| Crystal | Symmetry | Case | Functional | Remark | Result | experimental value |
|---|---|---|---|---|---|---|
| triclinic SrFe2P4O14 | P-1, No. 2 | +3% (001) biaxial strain | PBEsol | not the ground state | maximum first-shell Fe–neighbour separation r_max 2.153 Å; (001) out-of-plane strain -2.390 % | - |
| Zr3S5Te | - | sheet | HSEsol | doubtful: the step to a band edge, which was taken from another method's bands, may not hold here | theoretical minimum direct band gap 0.749 eV | - |
| trigonal Ta3WS7Se | P3m1, No. 156 | - | PBE+D3(BJ) | doubtful | density of electronic states g(E) within roughly 0.4 eV on either side of the Fermi level 0.475 states/eV per atom | - |
| rhombohedral CuInO2 | R3m, No. 160 | +1.5% uniaxial deformation along [11-20] | r²SCAN | - | cell volume per atom 13.4 Å^3/atom | unstrained CuInO2 (R-3m): volume 13.60 Å³/atom (diffraction) |
| trigonal TaSn2S4Se2 | P3m1, No. 156 | cell parameters taken from VSn2S4Se2 | optB86b-vdW | - | density of electronic states g(E) within roughly 0.2 eV on either side of the Fermi level 0.254 states/eV per atom | - |
| rhombohedral Sb2MnFeO6 | R3, No. 146 | +3% strain along the [0001] axis, no transverse cell relaxation | PBEsol | - | net magnetization 0.10 μB/atom | - |
| hexagonal BaSr2Cl6 | P-6, No. 174 | -3% (0001) biaxial strain | HSE06@PBE | - | theoretical minimum direct band gap 6.162 eV | - |
| W6AlSiC4 | P-6m2 | - | PBEsol | - | cell volume per atom 12.1 Å^3/atom | - |
| hexagonal GaSc5N6 | P-6m2, No. 187 | -1.5% uniaxial deformation along [0001] | r²SCAN | - | m_h* (harmonic average over directions) 0.344 mₑ; elastic strain energy 2.896 meV atom⁻¹; axial stress under uniaxial loading (tensile positive) -4.630 GPa | - |
| tetragonal ordered Zn0.5Hg0.5I2 | P-4m2, No. 115 | - | PET-OMat-S+D3(BJ) (machine-learned potential) | - | cell volume per atom 37.8 Å^3/atom | - |
| rhombohedral ordered Ge1.5Si1.5N4 | R3, No. 146 | +2.4% (10-10) biaxial strain | PBE | - | cell volume per atom 11.0 Å^3/atom | - |
| orthorhombic Sn2CSi5 | Cmm2, No. 35 | -2.25% strain along the [010] axis, no transverse cell relaxation | r²SCAN | - | average nearest-neighbour interatomic distance 2.197 Å; minimum first-shell coordination distance d_min of Sn 2.276 Å; maximum first-shell Sn–neighbour separation r_max 2.533 Å | - |
| trigonal Ta2NbMoCo8 | P3m1, No. 156 | +0.8% (0001) biaxial strain | PBE | - | density of electronic states g(E) within roughly 0.4 eV on either side of the Fermi level 1.495 states/eV per atom; spin polarisation near the Fermi level -11.13 %; maximum atom-resolved spin moment 1.113 Bohr magnetons; elastic strain energy 1.342 meV atom⁻¹; mean in-plane normal stress in the tension-positive convention 3.008 GPa | - |
| cubic PbBiO3 | Pm-3m, No. 221 | - | PBE | doubtful: it includes the strain energy of another functional's geometry | formation enthalpy -0.87 eV/atom | - |
| tetragonal ordered Sc0.5Al0.5N | P4/mmm, No. 123 | -1.6% (110) biaxial strain | HSE03 | - | theoretical band gap 1.53 eV | - |
| hexagonal Fe4S2TeSe | P-6m2, No. 187 | - | MACE-MPA-0 (machine-learned potential) | - | cell volume per atom 15.0 Å^3/atom | - |
| orthorhombic ZrGe2O6 | C222, No. 21 | - | PBE | doubtful: it includes the strain energy of another functional's geometry | formation enthalpy -2.08 eV/atom | - |
| orthorhombic W2PtNi | Pmmm, No. 47 | (001)-plane biaxial strain: +1.5%, cell clamped out of plane | PET-OMat-S (machine-learned potential) | - | elastic strain energy 12.42 meV atom⁻¹; mean in-plane normal stress in the tension-positive convention 8.769 GPa | - |
| trigonal Pb3SeTe2 | P-3m1, No. 164 | pressure: 2 GPa | PET-OMat-S (machine-learned potential) | - | cell volume per atom 32.1 Å^3/atom | - |
| trigonal NiAl | P-3m1, No. 164 | - | PBEsol | - | density of electronic states g(E) within roughly 0.2 eV on either side of the Fermi level 0.708 states/eV per atom; mean Fermi speed 3.715 10⁵ m/s; isotropically averaged Drude plasma energy 5.128 eV; ħω_p,ab 5.138 eV; unscreened plasma frequency along c 5.109 eV; ρ_0λ averaged over transport directions 8.741 10⁻¹⁶ Ω m² | - |
| trigonal La2YLuO6 | P3m1, No. 156 | (0001)-plane biaxial strain: -3%, cell clamped out of plane | SevenNet-l3i5 (machine-learned potential) | - | elastic strain energy 30.40 meV atom⁻¹; mean in-plane normal stress in the tension-positive convention -11.63 GPa | - |
| CdZnSnO4 | Imma | - | SevenNet-0 (machine-learned potential) | - | bulk elastic modulus 124 GPa | - |
| rhombohedral ordered Sc0.5In0.5N | R-3m, No. 166 | - | PBE | - | m_h* (harmonic average over directions) 0.413 mₑ; Hill-averaged shear modulus G_H 98.28 GPa; Young's modulus E in the Hill approximation 249.2 GPa; second-order elastic constant C11 356.5 GPa; second-order elastic constant C12 103.7 GPa | - |
| trigonal ordered Si1.5Sn0.5C | P3m1, No. 156 | - | rev-vdW-DF2 | - | cell volume per atom 15.2 Å^3/atom | - |